Simulation summary

tetragonal ZnGa2ZrN4 [I-4, #82] by r2SCAN+D3(BJ) → cell volume per atom 12.4 Å^3/atom
Mg2LaZn2 [I4/mmm], -1% biaxial strain in the (110) plane by DFT-HSE06 → cell volume per atom 23.1 Å^3/atom
monoclinic Ca9Te2Se [C2/m, #12] by DFT-HSE06 → cell volume per atom 39.2 Å^3/atom
NiSiGe [Pmn21] by DFT (LDA) → cell volume per atom 14.0 Å^3/atom
orthorhombic GeSi2 [Imma, #74], -1% (001) biaxial strain by DFT (LDA) → cell volume per atom 20.3 Å^3/atom
orthorhombic Sc3SiTe2 [Immm, #71] by DFT-r2SCAN → cell volume per atom 23.9 Å^3/atom
rhombohedral BaSiO3 (barium metasilicate) [R-3m, #166], [1-100] axis strained uniaxially by -1.5% by DFT-PBEsol → cell volume per atom 11.6 Å^3/atom
KAuP2 [Cm] by PBEsol+D3(BJ) → cell volume per atom 24.1 Å^3/atom
triclinic LuO2 [P-1, #2] by DFT-PBEsol → cell volume per atom 12.4 Å^3/atom
monoclinic CuInSb [P21/m, #11] by DFT-PBEsol → cell volume per atom 21.4 Å^3/atom
tetragonal TiW [P4/nmm, #129] by SG4 → cell volume per atom 16.0 Å^3/atom
CaO2 [C2/c], +2% uniaxial strain along [010] by DFT-PBEsol → cell volume per atom 12.2 Å^3/atom
trigonal Ir2Ni [P-3m1, #164] by DFT (LDA) → cell volume per atom 12.7 Å^3/atom
tetragonal InGa2AlAs4 [I-42m, #121] by SevenNet-0 (machine-learned potential) → cell volume per atom 25.1 Å^3/atom
Ga4N3As [Pmm2] by DFT-PBEsol → cell volume per atom 13.6 Å^3/atom
tetragonal Ti6Co4CuAg [I4/mmm, #139] by MACE-MPA-0 (machine-learned potential) → cell volume per atom 14.2 Å^3/atom
monoclinic GaAlInBP4 [Pm, #6] by DFT-HSE06 → cell volume per atom 19.0 Å^3/atom
rhombohedral SrTiO3 (strontium titanium trioxide) [R-3c, #167] by r2SCAN+D3(BJ)-ATM → cell volume per atom 11.8 Å^3/atom; vs measured: SrTiO3 (Pm-3m): volume = 11.91 Å³/atom (diffraction)
triclinic C5H3ClN2O2 [P1, #1] by DFT (LDA) → cell volume per atom 10.2 Å^3/atom; vs measured: volume = 11.50 Å³/atom (100 K, diffraction)
cubic BaSrZnTeO6 [F-43m, #216] by LDA+U → cell volume per atom 12.5 Å^3/atom
AsSeCl [P3m1], -1.5% biaxial strain in the (0001) plane by PET-MAD-S 1.6+D3(BJ) (machine-learned potential) → cell volume per atom 23.2 Å^3/atom
ScGa4N5 [I4/m] by r2SCAN+D3(BJ)-ATM → cell volume per atom 9.8 Å^3/atom
Zr3V3N4 [R32] by optB88-vdW → cell volume per atom 12.1 Å^3/atom
MgZnO2 [C2/m], -3% uniaxial strain along [010] by DFT-r2SCAN → cell volume per atom 9.4 Å^3/atom
hexagonal MgNi2Cu3 [P6/mmm, #191] by DFT-HSE06 → cell volume per atom 13.4 Å^3/atom
ZrIr2In [I4/mmm] by DFT (LDA) → cell volume per atom 16.5 Å^3/atom
orthorhombic Ti3Ir2NiZnAl2 [Amm2, #38] by vdW-DF-cx → cell volume per atom 14.5 Å^3/atom
triclinic NbS2F2 [P-1, #2], under 2 GPa by r2SCAN+D3(BJ) → cell volume per atom 15.7 Å^3/atom
monoclinic Ag2ZnSiO4 [Pc, #7], [001] axis strained uniaxially by +1% by r2SCAN+D3(BJ)-ATM → cell volume per atom 12.9 Å^3/atom; vs measured: unstrained Ag2ZnSiO4 (Pc): volume = 12.98 Å³/atom (diffraction)
CsMgN3O6 [R3] by DFT (LDA) → cell volume per atom 12.4 Å^3/atom
orthorhombic V5Zn [Cmmm, #65] by DFT-HSE06 → cell volume per atom 13.3 Å^3/atom
GaAlN2 [R-3m], at 3 GPa by DFT-PBEsol → cell volume per atom 8.7 Å^3/atom